Simulation summary

Calculations on PdIn (Pm-3m, cubic) with SCAN yield a density of states N(E) averaged over approximately E_F ± 0.2 eV of 0.309 states/eV per atom and an average electron speed at the Fermi level of 11.15 10⁵ m/s. Calculations on Sn3S3Se2Te (P3m1, trigonal) (+1.6% isotropic strain within the (0001) plane) with r²SCAN+D3(BJ) (remark: doubtful: the average over energy may be far from the value at the Fermi level itself, and can even change the other way) yield a density of states N(E) averaged over approximately E_F ± 0.2 eV of 0.119 states/eV per atom. Calculations on MgWMn2B4 (Pmmm, orthorhombic) with HSE06 yield a density of states N(E) averaged over approximately E_F ± 0.2 eV of 0.242 states/eV per atom, a Voigt–Reuss–Hill shear modulus of 148.2 GPa, a modulus of elasticity (Hill average) of 357.2 GPa, a ν_VRH of 0.206, a v_L (polycrystal) of 7.108 km s⁻¹ and a polycrystalline shear wave velocity of 4.327 km s⁻¹. With WC, we obtain for Zr2Ti4GeAs2 (Amm2, orthorhombic) a density of states N(E) averaged over approximately E_F ± 0.2 eV of 0.549 states/eV per atom. Calculations on Sb4SSe5 (C2/m, monoclinic) (-2.4% isotropic strain within the (001) plane) with PBEsol yield a density of states N(E) averaged over approximately E_F ± 0.2 eV of 0.221 states/eV per atom, an energy difference ΔE with respect to the unstrained lattice of 7.290 meV per atom and a mean biaxial stress (tension positive) of -1.710 GPa. Calculations on Rh5Fe (P4/mmm) (at 15 GPa) with r²SCAN+SOC (remark: not the ground state) yield a density of states N(E) averaged over approximately E_F ± 0.2 eV of 1.125 states/eV per atom, a maximum spin magnetic moment on a single atom of 2.896 μ_B and a maximum absolute site-resolved orbital moment m_orb of 0.051 μ_B. With OFR2, we obtain for Hf4WN4 (I4/m, tetragonal) a density of states N(E) averaged over approximately E_F ± 0.2 eV of 0.171 states/eV per atom. With PBEsol+SOC, we obtain for FeRhPd (P4/nmm) a density of states N(E) averaged over approximately E_F ± 0.2 eV of 1.078 states/eV per atom, a maximum spin magnetic moment on a single atom of 2.755 μ_B and a maximum absolute site-resolved orbital moment m_orb of 0.061 μ_B. Calculations on GeSeTe (Immm) (at 4.5 GPa) with optB86b-vdW yield a density of states N(E) averaged over approximately E_F ± 0.2 eV of 0.389 states/eV per atom. With SCAN+rVV10, we obtain for Hf2NbGa2 (P4/mbm) a density of states N(E) averaged over approximately E_F ± 0.2 eV of 0.827 states/eV per atom. Calculations on V8CrW (C2/m, monoclinic) with r2SCAN yield a density of states N(E) averaged over approximately E_F ± 0.2 eV of 1.342 states/eV per atom. Calculations on YGaPbSi (P4/mmm, tetragonal) with HSE06 (remark: doubtful: the k-mesh, or the interpolation on it, may be too coarse) yield a density of states N(E) averaged over approximately E_F ± 0.2 eV of 0.401 states/eV per atom. With BEEF-vdW, we obtain for CoCu7 (P2/m, monoclinic) (constrained to the AgCu7 lattice) a density of states N(E) averaged over approximately E_F ± 0.2 eV of 0.563 states/eV per atom, a spin polarisation near the Fermi level of -48.03 % and a maximum spin magnetic moment on a single atom of 1.463 μ_B. Calculations on TiVIr6 (P-6m2, hexagonal) (under 5 GPa pressure) with r2SCAN yield a density of states N(E) averaged over approximately E_F ± 0.2 eV of 0.517 states/eV per atom. With WC, we obtain for HfTiSb (P-62m, hexagonal) a density of states N(E) averaged over approximately E_F ± 0.2 eV of 1.198 states/eV per atom. With SCAN, we obtain for ε-Fe3N a density of states N(E) averaged over approximately E_F ± 0.2 eV of 0.542 states/eV per atom, a spin polarisation near the Fermi level of -57.12 % and a maximum spin magnetic moment on a single atom of 2.360 μ_B. Measurements on it find an ordered moment of 2.2 μB (powder, for Fe, 4.2 K, time-of-flight neutron diffraction). With r²SCAN+SOC, we obtain for Hf5ZrZn2O2 (Amm2) a density of states N(E) averaged over approximately E_F ± 0.2 eV of 0.550 states/eV per atom. With r²SCAN+D3(BJ), we obtain for Cu6Sn (R-3m, rhombohedral) a density of states N(E) averaged over approximately E_F ± 0.2 eV of 0.280 states/eV per atom. With r2SCAN, we obtain for SnCdSe2 (P4/mmm) (on the lattice of SnGeSe2) a density of states N(E) averaged over approximately E_F ± 0.2 eV of 0.171 states/eV per atom and an average electron speed at the Fermi level of 7.451 10⁵ m/s. With LDA (VWN), we obtain for CaNiO2 (P4/mmm) a density of states N(E) averaged over approximately E_F ± 0.2 eV of 0.690 states/eV per atom and a spin polarisation near the Fermi level of -47.64 %. Calculations on WHf2SSe5 (Cm, monoclinic) (constrained to the VHf2SSe5 lattice) with LDA yield a density of states N(E) averaged over approximately E_F ± 0.2 eV of 0.507 states/eV per atom. With LDA, we obtain for VMo2S4Te2 (P3m1, trigonal) a density of states N(E) averaged over approximately E_F ± 0.2 eV of 0.405 states/eV per atom, a spin polarisation near the Fermi level of -27.84 % and a maximum spin magnetic moment on a single atom of 0.491 μ_B. With PBEsol+SOC, we obtain for Fe3SnGe (R-3m) (spins parallel) a density of states N(E) averaged over approximately E_F ± 0.2 eV of 0.601 states/eV per atom, a maximum spin magnetic moment on a single atom of 1.954 μ_B and a maximum absolute site-resolved orbital moment m_orb of 0.054 μ_B. Calculations on CaWMnP2 (I-4m2, tetragonal) (+2% strain along [100], no Poisson relaxation) with MVS yield a density of states N(E) averaged over approximately E_F ± 0.2 eV of 0.470 states/eV per atom, a spin polarisation near the Fermi level of -18.52 % and a maximum spin magnetic moment on a single atom of 3.168 μ_B.